First-principles data

crystal, space group, theory, bulk modulus [GPa], observed
tetragonal Cs₂CdGeTe₄, "I4̄2m, tetragonal", r2SCAN+rVV10, 19, -
monoclinic Sc₄Zr₂SiS₅, "C2/m, monoclinic", r²SCAN, 106, -
triclinic Sb₂O₂ClF, "P1̄, triclinic", r2SCAN+rVV10, 25, -
tetragonal Fe₂Pd, "P4/nmm, tetragonal", r²SCAN, 174, -
orthorhombic Ca₂SnO₄, "Pmc2₁, orthorhombic", r²SCAN, 128, "Ca2SnO4 (orthorhombic Pb2PtO4-type, Pbam): bulk modulus = 125 GPa (300 K, high-pressure synchrotron powder XRD)"
hexagonal Ru₂Ir, "P6₃/mmc, hexagonal", GGA-PBEsol, 361, "Ru2Ir (alloy, P63/mmc): bulk modulus = 316 GPa (X-ray diffraction in a diamond anvil cell)"
tetragonal ZrAsTe, "P4/nmm, tetragonal", r2SCAN+D4, 41, -
orthorhombic W₂C, -, r²SCAN, 353, -
trigonal CaMgZn₄Al₄Ge₄, "P3̄m1, trigonal", r²SCAN, 65, -
orthorhombic Mo₂MnFeB₃, "Cmcm, orthorhombic", r²SCAN, 254, -
monoclinic FePt₂SbO₈, "P2, monoclinic", r2SCAN+U, 225, -
inverse spinel NiAl₂O₄, "Imma, orthorhombic", r2SCAN+U, 226, -
OsTc3N2, P63/mmc, r²SCAN, 383, -
monoclinic Ta₅Nb₄Ni₂₈, "C2/m, monoclinic", r²SCAN, 237, -
triclinic GeTe₂Se₂S₆O₁₈F₆, "P1̄, triclinic", r2SCAN+D4, 9, -
monoclinic Ag₂Ti₂VO₆(PO₄), "P2₁, monoclinic", r2SCAN+rVV10, 96, -